Calculated properties

TeSe₂ (R3̄m, rhombohedral) | r2SCAN+D4 | heat of formation: 0.01 eV per atom
scandium pyrogermanate (Fd3̄m, cubic) | r2SCAN | heat of formation: -2.77 eV per atom
DyMn2Si2 (I4/mmm) | r2SCAN | heat of formation: -0.64 eV per atom
polydymite (trinickel tetrasulfide) | r2SCAN+rVV10 | heat of formation: -0.51 eV per atom [lab value: formation enthalpy -301.2 kJ/mol (298 K)]
Ta₅Ga₃ (I4/mcm, tetragonal) | PBEsol | heat of formation: -0.30 eV per atom [lab value: formation enthalpy -226.4 kJ/mol (powder, direct synthesis calorimetry at 1373 K)]
magnesium sesquicarbide (Pnnm, orthorhombic) | HSE06 | heat of formation: 0.16 eV per atom [lab value: formation enthalpy 79.5 kJ/mol, or 0.165 eV/atom (298 K)]
Sr₂NbN₃ (C2/c, monoclinic) | r2SCAN | heat of formation: -1.29 eV per atom
ScMg₂Al (Pmmm, orthorhombic) | r2SCAN | heat of formation: -0.20 eV per atom